Computed values

We ran PBEsol on TiSi2O6 in No. 21 and found that its lattice constant a is 5.154 Å, its lattice constant b is 9.428 Å and its lattice constant c is 5.822 Å. We ran HSEsol on a 2D sheet of scacchite (MnCl2) (2 layers) (remark: not the ground state) and found that its net moment is 1.67 μB/atom. When a (101)-oriented surface of LaRu2P2 in No. 139 (7.5 Å film) is calculated with r2SCAN, the density of states within about 0.2 eV of the Fermi level is 0.728 states/eV per atom. When a (100)-oriented surface of anatase HfO2 (8.0 Å film) is calculated with PBEsol, the ionization energy is 6.65 eV. When a (100)-oriented surface of stishovite (SiO2) (6.4 Å film) is calculated with PBE, the ionization energy is 8.73 eV. As measured, SiO2 (amorphous) has an ionisation energy of 9.4 eV. When MgScGaO4 in No. 160 is calculated with PBE, the lowest optical phonon at the zone centre (negative if imaginary) is 118.2 cm⁻¹. We ran PET-OMat-S (machine-learned potential) on tetragonal LaOCl and found that its volume is 19.9 Å³/atom. Measurements on it find a volume of 19.47 Å³/atom (293 K, diffraction). When a sheet of HfTiS2Se2 in Pm (1 layer) is calculated with PBE (remark: doubtful), the density of states within about 0.2 eV of the Fermi level is 0.122 states/eV per atom. When Br substituting for S (site 3 of 3) in Hf2SnS6 in No. 164 (1 in 24) is calculated with r2SCAN+D3(BJ), the lattice constant a is 3.630 Å, the lattice constant c is 17.77 Å, the mean distance from the doped site to its 3 nearest neighbours is 2.771 Å and the change in volume per atom is 0.392 %. We ran vdW-DF-cx on a 2D sheet of PbSnO2 in No. 51 (1 layer) and found that its electron affinity is 1.75 eV. We ran PBE on AlInGa6As8 in No. 6 and found that its energy of formation is -0.34 eV/atom. We ran rev-vdW-DF2 on MnVO4 in No. 65 (remark: doubtful: it includes the strain energy of another functional's geometry) and found that its energy of formation is -2.24 eV/atom. We ran r2SCAN on S substituting for N (site 4 of 4) in Mg2GeSiN4 in Pc (1 in 16) and found that its theoretical widest gap near the Fermi level is 3.143 eV and its theoretical gap between filled and empty levels is 0.000 eV. We ran HSE06@PBE on epsilon-MoO3 and found that its theoretical band gap is 3.35 eV. Experimentally, MoO3 (Pnma) has a band gap of 2.9 eV (direct). We ran PBE on MoSiC2 in No. 186 and found that its lowest optical phonon at the zone centre (negative if imaginary) is 70.84 cm⁻¹. We ran PBE on LuTaO4 in No. 13 and found that its volume is 12.4 Å³/atom. Experiment gives it a volume of 11.92 Å³/atom (diffraction).